compound & symmetry & theory & atomic volume [A^3/atom] & observed \\
\hline
monoclinic Sc4Zr8N15 & C2/m, #12 & DFT (r2SCAN) & 13.1 & - \\
tetragonal samarium pyrogermanate & P41212, #92 & DFT (r2SCAN) & 13.8 & - \\
hexagonal Ca26ZrC27Se9 & P-6m2, #187 & B3LYP & 19.4 & - \\
scheelite calcium tungsten oxide & - & hybrid DFT (HSE06) & 13.2 & volume 13.03 Å³/atom (diffraction) \\
W3Mo3Te8 & R3 & DFT (r2SCAN) & 26.6 & - \\
orthorhombic GaAlTiO5 & Pnma, #62 & DFT (r2SCAN) & 11.6 & - \\
cubic Na3Dy4Cu24ZnO32 & I23, #197 & r2SCAN+U & 10.6 & - \\
AgZn6AlTe2S6 & Pmn21 & DFT (r2SCAN) & 22.1 & - \\